When CsRb₂Ta₃O₆(BO₃)₂ (space group Amm2, no. 38) is calculated with r2SCAN, the mean atomic volume is 13.5 Å^3/atom. We ran r2SCAN on KAuGe (space group P2₁3, no. 198) and found that its mean atomic volume is 27.3 Å^3/atom. When Mg₄Ag₃AuSb₄ (space group I4̄c2, no. 120) is calculated with r²SCAN+rVV10, the mean atomic volume is 22.1 Å^3/atom. When Ag₃PbGe₄P₆ (space group Fmm2, no. 42) is calculated with r2SCAN, the mean atomic volume is 20.7 Å^3/atom. We ran r2SCAN on VAl (space group Fd3̄m, no. 227) and found that its mean atomic volume is 14.4 Å^3/atom. We ran r2SCAN on FeCoSi₄ (space group Cmce, no. 64) and found that its mean atomic volume is 12.5 Å^3/atom. Measurements on LaScO3 (Pnma) find a volume of 13.31 Å³/atom (diffraction). When LaScO₃ (space group R3c, no. 161) is calculated with PBE0, the mean atomic volume is 13.3 Å^3/atom. We ran r²SCAN+rVV10 on KAlTe₂ (space group I4̄2d, no. 122) and found that its mean atomic volume is 35.2 Å^3/atom. When Mo₂RuAl₄B₂ (space group Pmmn, no. 59) is calculated with r2SCAN, the mean atomic volume is 12.3 Å^3/atom. When FeThTe (space group F4̄3m, no. 216) is calculated with r2SCAN, the mean atomic volume is 22.8 Å^3/atom. When B₄As₃P (space group Pmn2₁, no. 31) is calculated with r2SCAN, the mean atomic volume is 13.1 Å^3/atom. We ran r²SCAN+U on KNaNi₂O₄ (space group C2/m, no. 12) and found that its mean atomic volume is 10.8 Å^3/atom. When Ti₄SiC₃ (space group R3̄m, no. 166) is calculated with r2SCAN, the mean atomic volume is 11.5 Å^3/atom. We ran r²SCAN+rVV10 on K₃Nd₄InTe₈ (space group R3̄m, no. 166) and found that its mean atomic volume is 36.4 Å^3/atom. When Be2Ge3O8 (space group Pmn21) is calculated with r2SCAN, the mean atomic volume is 8.6 Å^3/atom. We ran r²SCAN+rVV10 on KCdBr₃ (space group R3̄, no. 148) and found that its mean atomic volume is 32.9 Å^3/atom. We ran r2SCAN on RbBa₄Zr₄N₈F (space group P4/nmm, no. 129) and found that its mean atomic volume is 18.9 Å^3/atom. When As2Te5 (space group Fdd2) is calculated with r²SCAN+rVV10, the mean atomic volume is 36.3 Å^3/atom. When BiNbMo₄O₁₆ (space group Pma2, no. 28) is calculated with r2SCAN, the mean atomic volume is 13.6 Å^3/atom. We ran HSE06+D3 on InAl₄Bi₂Sb₃ (space group R3m, no. 160) and found that its mean atomic volume is 30.1 Å^3/atom. We ran HSE06 on ZnAl2GeN4 (space group I-4) and found that its mean atomic volume is 10.8 Å^3/atom. We ran r2SCAN on Mg₅PdSi (space group P4/mmm, no. 123) and found that its mean atomic volume is 19.3 Å^3/atom. When ZnMn₃Al₈O₁₆ (space group P4̄m2, no. 115) is calculated with r²SCAN+U, the mean atomic volume is 9.8 Å^3/atom. We ran r2SCAN on Sr₂AgInAs₂H₂ (space group P4̄m2, no. 115) and found that its mean atomic volume is 20.4 Å^3/atom.